Q: What does r²SCAN give for tetragonal LuPt₂Si₂ in P4/nmm?
A: The volume is 16.7 Å^3/atom.
Experimentally, LuPt2Si2 (I4/mmm) has a volume of 16.67 Å³/atom (diffraction).

Q: What does r²SCAN give for NiPdZn2 in P4/mmm?
A: The modulus of rigidity is 64.0 GPa, the tensile modulus is 170 GPa, the Poisson's ratio σ is 0.33, the crystallographic density D_x is 9.57 g/cm^3, the bulk modulus −V(∂P/∂V) is 164 GPa and the universal anisotropy factor A_U is 1.6.

Task: estimate the r²SCAN result for orthorhombic Y₆GaS₄ in Cmcm.
Answer: ΔH_f -1.82 eV per atom

Q: What does r²SCAN give for monoclinic La₂Pd₂Ge in C2/c?
A: The interband ε_2 at 0.5 eV is 39, the interband ε_2 at 0.75 eV is 38, the interband ε_2 at 1 eV is 41, the interband ε_2 at 1.25 eV is 31, the interband ε_2 at 1.5 eV is 27 and the interband ε_2 at 2 eV is 20.

Task: estimate the r2SCAN+rVV10 result for La6SnTe5 in C2/m.
Answer: DOS at the Fermi level (SOC included) 0.53 per eV per atom

Task: estimate the HSE result for zinc-blende mercury(II) telluride.
Answer: calculated band gap 0.00 eV
Experiment gives it a band gap of 0 eV (a semimetal, at an unstated temperature).

Task: estimate the r2SCAN shifted to the HSE06 gap result for triclinic YCuSe₂ in P1.
Answer: refractive index n (λ → ∞) 2.72, optical dielectric constant 7.39, real part of the complex refractive index at 589 nm 3.12, Δn(λ → ∞) 0.131, birefringence Δn at 589 nm 0.152 and direct absorption onset at α = 1 μm⁻¹ 2.18 eV

Task: estimate the r2SCAN+rVV10 result for orthorhombic Ag₄BrCl₂F in Pmn2₁.
Answer: VB1–VB2 splitting 0.00 eV

Q: What does r2SCAN+rVV10 give for monoclinic C₈H₁₂N₂O₆ in P2₁?
A: The volume is 8.7 Å^3/atom.

Q: What does r2SCAN+rVV10 shifted to the HSE06 gap give for monoclinic C₈H₁₄N₂O₅ in Cc?
A: The refractive index n_b at 589 nm is 1.59, the refractive index at 589 nm for light polarized almost perpendicular to the bc plane is 1.59 and the principal refractive index at 589 nm (axis inclined 10° to c) is 1.62.

Task: estimate the r2SCAN+U+rVV10 result for monoclinic CsYFeCl₆ in C2.
Answer: saturation magnetic polarisation J_s 0.16 T

Q: What does r²SCAN give for La2Au4GeBi in P-3m1?
A: The plasma frequency ω_p is 3.42 eV, the rms Fermi velocity ⟨v_F²⟩^(1/2) is 5.20 ×10⁵ m/s, the resistivity–mean free path product (ρλ) is 23.5 ×10⁻¹⁶ Ω m², the smallest principal plasma frequency is 2.59 eV, the ħω_p (max) is 3.77 eV and the resistivity × MFP along the best axis is 19.9 ×10⁻¹⁶ Ω m².

Q: What does r²SCAN give for tetragonal Pt₅Cu₄Zn in P4/mmm?
A: The elastic stiffness C11 is 326 GPa, the elastic stiffness C12 is 144 GPa, the elastic stiffness C13 is 188 GPa, the elastic stiffness C33 is 228 GPa, the elastic stiffness C44 is 95.2 GPa and the elastic stiffness C66 is 57.0 GPa.

Task: estimate the r2SCAN+rVV10 result for Ni2PdSe6 in C2/m.
Answer: real relative permittivity (n² − k²) at 633 nm -7.8 and imaginary part of the dielectric function at 633 nm 25

Task: estimate the r²SCAN result for monoclinic CoPt₈Cu₂ in C2/m.
Answer: DOS at the Fermi level (SOC included) 0.86 per eV per atom and cohesive energy E_c including the spin-orbit interaction 4.97 eV per atom

Q: What does r2SCAN+U give for monoclinic Cd₂NiPaO₆ in C2/m?
A: The n-type DOS effective mass is 2.7 m₀, the effective density of states in the conduction band at 300 K is 1.1e+20 cm^-3, the ΔE to next CB (same spin) is 1.55 eV, the absolute energy difference between the majority- and minority-spin conduction band edges is 1.35 eV, the effective hole mass is 1.1 m₀ and the density-of-states mass m_d* for holes is 1.1 m₀.